Calculated properties

YScAl2O6 in P21/c / DFT (r2SCAN) / mean atomic volume 11.5 Å^3/atom
SrPbZr2O6 in Pmm2 / MACE-MPA-0 (machine-learned potential) / mean atomic volume 15.1 Å^3/atom
InAlAsSb in P3m1 / PET-OMat-S+D3(BJ) (machine-learned potential) / mean atomic volume 28.6 Å^3/atom
La2ZnPbO6 in P4/mmm / MACE-MPA-0+D3(BJ) (machine-learned potential) / mean atomic volume 13.8 Å^3/atom
Cd5In3 in P3m1 / DFT (PBEsol) / mean atomic volume 22.6 Å^3/atom
Ti5MnSn3 in P63/mcm / DFT (PBE) / mean atomic volume 18.0 Å^3/atom
C5Si7 in P3m1 / GFN1-xTB (tight binding) / mean atomic volume 12.9 Å^3/atom
ZrMo3Si4 in Pmm2 / DFT (PBEsol) / mean atomic volume 15.3 Å^3/atom
HfSiO4 in F-43m, +2% biaxial strain in the (111) plane / CHGNet 0.3.0 (machine-learned potential) / mean atomic volume 23.5 Å^3/atom [lab value: unstrained HfSiO4 (I41/amd): volume = 10.73 Å³/atom (diffraction)]
Sn4Si4C5Ge3 in Pm, -1.5% biaxial strain in the (100) plane / DFT (PBEsol) / mean atomic volume 16.5 Å^3/atom
ZrSi3O8 in P3, under 1.5 GPa / PET-OMat-S (machine-learned potential) / mean atomic volume 17.9 Å^3/atom
SrAl2ZrO6 in P4/mmm, under 6 GPa / DFT (r2SCAN) / mean atomic volume 9.8 Å^3/atom
TiCo2Al2 in I4mm, -1% uniaxial strain along [100] / PET-OMAD-S (machine-learned potential) / mean atomic volume 12.4 Å^3/atom
2H-SnS2 in P-3m1 / r2SCAN+rVV10 / mean atomic volume 23.0 Å^3/atom
ZrPtSe4 in P-3m1 / PBE+D3(BJ) / mean atomic volume 22.2 Å^3/atom
Nb2CSi in Pmmn / PET-MAD-S 1.6 (machine-learned potential) / mean atomic volume 14.0 Å^3/atom
Ge2SeTe in P4/mmm, under 0.5 GPa / LAK / mean atomic volume 26.0 Å^3/atom
RuCoPtSi6 in Imm2, (100)-plane biaxial strain: +1.5% / PET-MAD-S 1.6 (machine-learned potential) (remark: doubtful: it relaxed to a cell whose proportions differ from the given one's by over 8%) / mean atomic volume 14.5 Å^3/atom
NaNO2 in Imm2, -1% uniaxial strain along [010] / DFT (PBE) / mean atomic volume 13.9 Å^3/atom [lab value: unstrained NaNO2 (Imm2): volume = 13.83 Å³/atom (diffraction)]
W2NbC3 in P-3m1 / DFT (PBE) / mean atomic volume 10.7 Å^3/atom
Hf3Ti5Si8 in Pm, (001)-plane biaxial strain: +0.5% / PET-MAD-S 1.6 (machine-learned potential) / mean atomic volume 15.8 Å^3/atom
WSSe in P-3m1, +1.2% biaxial strain in the (0001) plane / GFN1-xTB (tight binding) / mean atomic volume 18.3 Å^3/atom
Sr2CeSnO6 in P4/mmm, under 6 GPa / DFT (PBEsol) / mean atomic volume 14.5 Å^3/atom
hcp Cd in P63/mmc / DFT (LDA) / mean atomic volume 19.8 Å^3/atom [lab value: volume = 21.59 Å³/atom (diffraction)]
Ni3Ir in Pmm2 / DFT (PBEsol) / mean atomic volume 11.5 Å^3/atom
ScInO3 in R32, (0001)-plane biaxial strain: -1% / SevenNet-0 (machine-learned potential) / mean atomic volume 12.5 Å^3/atom
ZrRuCo2Si4 in Pm, under 8 GPa / DFT (PBEsol) / mean atomic volume 12.7 Å^3/atom
Ni2InSb in Pmn21, +2% uniaxial strain along [100] / PET-OMat-S (machine-learned potential) / mean atomic volume 16.9 Å^3/atom
AgLiCl2 in R-3m / PET-OMat-S (machine-learned potential) / mean atomic volume 19.8 Å^3/atom
HfZrSe4 in I41/a / DFT (PBE) / mean atomic volume 24.4 Å^3/atom
NbWTe4 in P-6m2 / optB88-vdW / mean atomic volume 28.0 Å^3/atom
FeRu in P4/mmm / SevenNet-l3i5 (machine-learned potential) / mean atomic volume 12.3 Å^3/atom